DFT results

Compound; Symmetry; Functional; Remark; Result; measured
Y4BCl6; Pbam, #55; r²SCAN+rVV10; -; "plasma frequency 1.58 eV; rms Fermi velocity 2.88 ×10⁵ m/s; resistivity times mean free path 59.0 ×10⁻¹⁶ Ω m²; lowest plasma frequency 0.56 eV; highest plasma frequency 2.61 eV; resistivity times mean free path along best axis 22.8 ×10⁻¹⁶ Ω m²"; -
ordered Mg1.5Zn1.5In4; Immm, #71; r²SCAN; -; "permittivity at 633 nm (ε1) -27; permittivity at 633 nm (ε2) 20"; -
C16H17NO; P21, #4; r²SCAN+rVV10; -; "gap slope with pressure -80.1 meV/GPa; computed gap slope with log volume 1.03 eV; computed least direct gap slope with log volume 1.32 eV; hydrostatic bulk modulus 12.9 GPa"; -
Pb8Cd(BO3)6; R-3, #148; r²SCAN; -; formation energy -1.91 eV per atom; -
LaRh3Si2; Imma, #74; r²SCAN; -; resistivity times mean free path along worst axis 59.8 ×10⁻¹⁶ Ω m²; -
Cs2NaRhBr6; P-3m1, #164; r²SCAN+rVV10; -; computed least direct gap 1.78 eV; -
GdBiBr6; C2, #5; r²SCAN+rVV10; -; formation energy -1.45 eV per atom; -
ordered K1.5Na0.5MgSn; Pm, #6; r²SCAN; -; mean electron effective mass 0.39 electron masses; -
(C4H8N10)Cl2·2H2O; P-1, #2; r²SCAN+rVV10; -; "electrons per atom (filled shells, N 2p) 3.3; band centre from the valence band top (filled shells, N 2p) -5.43 eV; electrons per atom (filled shells, Cl 3p) 5.7; band centre from the valence band top (filled shells, Cl 3p) -0.87 eV"; -
Li2PaUO6; R-3, #148; r²SCAN shifted to the HSE06 gap; -; "refractive index at 589 nm (across c) 2.00; refractive index at 589 nm (along c) 2.03"; -
V2F7; C2/c, #15; r²SCAN+U; -; "elastic constant (C44) 20.1 GPa; elastic constant (C55) 37.6 GPa; elastic constant (C66) 21.7 GPa; elastic constant (C15) -4.2 GPa; elastic constant (C25) 6.1 GPa; elastic constant (C35) 2.3 GPa"; -
YMg3Rh; P21/m; r²SCAN; -; "colour CIELAB (L*) 82; colour CIELAB (a*) 0.00; colour CIELAB (b*) 6; colour CIELAB (C*) 6"; -
TlPbGaS3; Cmcm, #63; r²SCAN shifted to the HSE06 gap with spin–orbit coupling; -; "refractive index at 589 nm (along a) 3.47; refractive index at 589 nm (along b) 3.32; refractive index at 589 nm (along c) 3.44"; -
YAgPd6O8; Pm-3, #200; r²SCAN; -; "electrons per atom (filled shells, Ag 4d) 9.9; band centre from the Fermi level (filled shells, Ag 4d) -2.54 eV; electrons per atom (filled shells, Y 4d) 1.2; band centre from the Fermi level (filled shells, Y 4d) -4.79 eV; electrons per atom (filled shells, Pd 4d) 8.6; band centre from the Fermi level (filled shells, Pd 4d) -3.03 eV"; -
YCo2Ga2; P4/nmm, #129; r²SCAN; -; formation energy -0.32 eV per atom; -
La6P3TeSe2; C2/m; r²SCAN+rVV10; -; elastic constant (C46) -10.8 GPa; -
NbVPd4; C2/m, #12; r²SCAN; metallic, and in good metals electrons carry most of the heat; "bulk over shear modulus 2.71; longitudinal sound speed 5.22 km/s; transverse sound speed 2.60 km/s; mean sound speed 2.91 km/s; Debye temperature 351 K; minimum lattice thermal conductivity 0.95 W/(m K)"; -
MgRhAu2; I4/mmm; r²SCAN; -; "mean Bader basin volume (Mg) 5.4 Å³; mean Bader basin volume (Rh) 18.0 Å³; mean Bader basin volume (Au) 20.9 Å³"; -
Ag3ReCl2F6; C2/m, #12; r²SCAN; -; "electron density of states mass 5.9 m_e; effective density of conduction states at 300 K 3.6e+20 per cm³; distance to the next conduction band of its spin 0.89 eV; hole mass 3.7 m_e; hole density of states mass 4.7 m_e; effective density of valence states at 300 K 2.5e+20 per cm³"; -
Hf3NbCo8; R3m, #160; r²SCAN; -; computed band gap with spin-orbit coupling 0.00 eV; -
Mg2PtAg; Pmmm, #47; r²SCAN; -; "unscreened plasma energy of free electrons 7.48 eV; least unscreened plasma energy over polarisations 6.81 eV; lowest plasmon 7.82 eV; plasmonic quality −ε1/ε2 at 633 nm 1.6; sunlight absorbed by an opaque piece 21 %; daylight through a 10 nm film 36 %"; -
ordered Sr0.5Ca0.5LaSe2; P2/m, #10; r²SCAN+rVV10; -; "mean Bader charge (Sr) 1.42 e; mean Bader charge (Ca) 1.46 e; mean Bader charge (La) 1.60 e; mean Bader charge (Se) -1.52 e"; -
C17H11NO; Pc, #7; r²SCAN+rVV10; -; "electrons per atom (filled shells, N 2p) 3.5; band centre from the valence band top (filled shells, N 2p) -3.84 eV"; -
La4YBi5; I4/m, #87; r²SCAN+rVV10; -; formation energy -1.26 eV per atom; -
LaCuZnSi2; I-4m2; r²SCAN; -; formation energy -0.56 eV per atom; -
BaCuSnP; P4/nmm, #129; r²SCAN+rVV10; -; resistivity times mean free path along worst axis 130 ×10⁻¹⁶ Ω m²; -
CaMgIrSn; Cmc21; r²SCAN; -; "electrons per atom (filled shells, Ir 5d) 8.6; band centre from the Fermi level (filled shells, Ir 5d) -2.24 eV; electrons per atom (filled shells, Sn 5s) 1.6; band centre from the Fermi level (filled shells, Sn 5s) -7.78 eV; electrons per atom (filled shells, Sn 5p) 3.5; band centre from the Fermi level (filled shells, Sn 5p) -2.89 eV"; -
C21H15FO2; P21, #4; r²SCAN+rVV10; -; "energy above hull 212 meV/atom; cohesive energy 5.35 eV/atom; density 1.43 g/cm³"; -
RbHSeO4; P212121, #19; r²SCAN; -; volume 16.0 Å³ per atom; RbHSeO4 (P1): volume = 16.14 Å³/atom (diffraction)
BaNbS4; C2/c, #15; r²SCAN+rVV10; -; "wavelength (dip in reflectance) 550 nm; reflectance (dip in reflectance) 23 %"; -
Mg5Ir6Si; Immm, #71; r²SCAN; -; "width of hyperbolic range 0.00 eV; mean interband ε2 from 800 to 2500 nm 19"; -
Y2Ni9Al; Cmmm, #65; r²SCAN; -; volume 13.5 Å³ per atom; -